{"formula": "orthorhombic ZrNbW2N4", "sg": "Pmm2, #25", "case": "-1% biaxial strain in the (001) plane", "xc": "DFT (r2SCAN)", "calculated band-gap energy [eV]": 0.00}
{"formula": "monoclinic Mg2CdGe3O6", "sg": "Cm, #8", "xc": "MACE-MPA-0 (machine-learned potential)", "lowest optical phonon frequency at Γ (imaginary shown as negative) [cm⁻¹]": 32.55}
{"formula": "trigonal VZrSSe3", "sg": "P3m1, #156", "xc": "DFT (LDA)", "remark": "doubtful: it includes the strain energy of another functional's geometry", "E_f [eV per atom]": -1.05}
{"formula": "RuFeCTe", "case": "sheet", "xc": "DFT (PBE)", "N(E) within ~0.2 eV of E_F [states/eV per atom]": 0.805, "spin polarization near the Fermi level [%]": -23.76, "maximum atom-resolved spin moment [μB]": 1.242}
{"formula": "orthorhombic In2GaPAs2", "sg": "Imm2, #44", "case": "+0.5% biaxial strain in the (100) plane", "xc": "DFT (PBE)", "volume per atom [Å³/atom]": 26.7}
{"formula": "ThBiSe", "sg": "P4/nmm", "case": "on the lattice of ThSbSe", "xc": "DFT (PBEsol)", "lowest optical phonon frequency at Γ (imaginary shown as negative) [cm⁻¹]": 54.93}
{"formula": "trigonal CoNiAs2", "sg": "P-3m1, #164", "xc": "DFT (PBE)", "volume per atom [Å³/atom]": 14.1}
{"formula": "rhombohedral Li3Al2", "sg": "R-3m, #166", "xc": "DFT (PBE)", "volume per atom [Å³/atom]": 16.3}
{"formula": "trigonal Sr3SiSe", "sg": "P3m1, #156", "xc": "PET-OMat-S (machine-learned potential)", "lowest optical phonon frequency at Γ (imaginary shown as negative) [cm⁻¹]": 40.98}
{"formula": "cubic HgBi3", "sg": "Pm-3m, #221", "xc": "PBE+SOC", "N(E) within ~0.2 eV of E_F [states/eV per atom]": 0.814}
{"formula": "In2Al2P3Bi", "sg": "Pm", "xc": "MACE-MPA-0 (machine-learned potential)", "incompressibility [GPa]": 60}
{"formula": "orthorhombic FeNbO4", "sg": "Cmmm, #65", "case": "spins ferromagnetic", "xc": "DFT (PBEsol)", "N(E) within ~0.4 eV of E_F [states/eV per atom]": 0.335, "spin polarization near the Fermi level [%]": -18.61, "maximum atom-resolved spin moment [μB]": 3.888}
{"formula": "MnP-type NiSi", "xc": "DFT (PBEsol)", "lattice parameter along the a axis [Å]": 5.119, "cell length b [Å]": 3.350, "cell parameter along the c axis [Å]": 5.508, "density [g/cc]": 6.102, "mean nearest-neighbour (NN) spacing [Å]": 2.265, "minimum first-shell coordination distance d_min of Ni [Å]": 2.265, "experimental value": "a = 5.186, b = 3.331 Å (orthorhombic Pnma, Pnma setting, powder XRD, on the paper's own axes), density 5.92 g/cm³"}
{"formula": "Ta2O5", "sg": "Cmmm", "case": "-2.4% uniaxial strain along [001], other dimensions held", "xc": "DFT (PBE)", "E_strained − E_unstrained [meV atom⁻¹]": 19.05, "uniaxial stress (+ tensile, − compressive) [GPa]": -17.72}
{"formula": "rhombohedral Li6TeO6", "sg": "R-3, #148", "case": "+3.6% biaxial strain in the (0001) plane", "xc": "HSE06@PBE", "calculated lowest direct bandgap [eV]": 4.910}
{"formula": "Ga6Al2N7P", "sg": "Cm", "xc": "PET-OMat-S (machine-learned potential)", "remark": "without LO-TO splitting", "highest optical phonon frequency at Γ [cm⁻¹]": 714}